Simulation summary

CsCl-type LaAg in Pm-3m was studied in PBEsol+U, where its average volume per atom equals 26.4 Å³ per atom. When it is measured, the volume is 26.58 Å³/atom (diffraction). the strontium tin lead oxide Sr₂SnPbO₆ in P4/mmm, #123 was studied in DFT (PBE), where its average volume per atom equals 14.8 Å³ per atom. ordered Mo₀.₅W₀.₅ in Cmm2, #35 was studied in DFT (PBE), where its average volume per atom equals 16.0 Å³ per atom. wurtzite AlAs was studied in PET-OMAD-S (machine-learned potential), where its average volume per atom equals 22.9 Å³ per atom. When AlAs (F-43m) is measured, the volume is 22.67 Å³/atom (diffraction). NaMnVF6 in P42nm (+1% biaxial strain in the (001) plane) was studied in DFT (PBEsol), where its average volume per atom equals 13.0 Å³ per atom. the tin rhenium selenide SnReSe₄ in P6̄m2, #187 (-0.8% equibiaxial strain in (0001)) was studied in rev-vdW-DF2, where its average volume per atom equals 22.7 Å³ per atom. Within DFT (PBEsol), KMg₂Ga intermetallic in F4̄3m, #216 (remark: doubtful) is found to have an average volume per atom of 25.3 Å³ per atom. the hafnium titanium oxide Hf₂TiO₆ in P3̄m1, #164 was studied in SevenNet-0 (machine-learned potential), where its average volume per atom equals 10.4 Å³ per atom.